According to PET-OMAD-S (machine-learned potential), GaLiSSe in P3m1 (remark: doubtful: it includes the strain energy of another functional's geometry) has an energy of formation of -0.64 eV/atom.

At the GW (G₀W₀@PBEsol) level, Si5Ge3 in P-43m (-2.25% uniaxial strain along [110], other dimensions held) shows a calculated smallest direct gap of 0.663 eV.

At the r2SCAN meta-GGA level, ReZrS3Te in P3m1 (under biaxial strain of -1.2% in the (0001) plane) shows a density of states within about 0.2 eV of the Fermi level of 0.868 states/eV per atom.

According to GFN1-xTB (tight binding), InN (under biaxial strain of -2.25% in the (11-20) plane) (remark: without LO-TO splitting) has a top optical phonon of 443 cm-1. As measured, InN (F-43m) has a highest zone-centre phonon of 457 cm⁻¹ (film, Raman scattering).

At the RPBE level, Co2Pd2GeSi3 in Pm (on the lattice of Co2Ni2GeSi3) shows a density of states within about 0.2 eV of the Fermi level of 0.292 states/eV per atom.

According to MACE-MPA-0 (machine-learned potential), CuCoFe2 in Pmmm has an energy of formation of 0.09 eV/atom.

According to DFT-LDA, CdSe in Cmcm (remark: doubtful) has a density of states within about 0.2 eV of the Fermi level of 0.092 states/eV per atom.

According to DFT (PBEsol), YRuB in P-62m has a density of 7.662 g/cm³, a mean distance to the nearest neighbour of 2.497 Å, a lattice constant a of 6.665 Å, a lattice constant c of 3.393 Å and a mean distance from the Y site to its 11 nearest neighbours of 2.785 Å.

According to DFT (PBE), Zn3SSeTe in P3m1 has a density of 4.942 g/cm³, a mean distance to the nearest neighbour of 2.451 Å, a lattice constant a of 4.099 Å, a lattice constant c of 10.04 Å and a mean distance from the Zn site to its 4 nearest neighbours of 2.513 Å.

At the r2SCAN meta-GGA level, ordered Hf2.5Zr2.5Pt3 in Amm2 (under biaxial strain of +1.5% in the (001) plane) shows a longest distance from Zr to its first shell of neighbours of 3.464 Å and a strain normal to the (001) plane of -1.369 %.

According to DFT (PBE), NaBiS2 in Fdd2 has a lattice constant a of 8.151 Å, a lattice constant b of 11.78 Å, a lattice constant c of 8.183 Å, a density of 5.006 g/cm³ and a mean distance to the nearest neighbour of 2.719 Å.

At the r2SCAN meta-GGA level, Zr2HfPb3S9 in Cmmm shows a calculated smallest direct gap of 1.269 eV.

At the revPBE+D3(BJ) level, chlorargyrite (AgCl) shows a calculated smallest direct gap of 3.462 eV. Experimentally, it has a smallest direct gap of 5.15 eV.

According to DFT (PBE), PbSnSe2 in R-3m has a volume of 28.9 Å³/atom.

At the Stillinger-Weber (force field) level, Zn5Hg2S6Te in R3m (remark: without LO-TO splitting) shows a top optical phonon of 448 cm-1.

At the PBEsol+D3 level, Al3InSn2O8 in Cm (remark: doubtful: it includes the strain energy of another functional's geometry) shows an energy of formation of -2.20 eV/atom.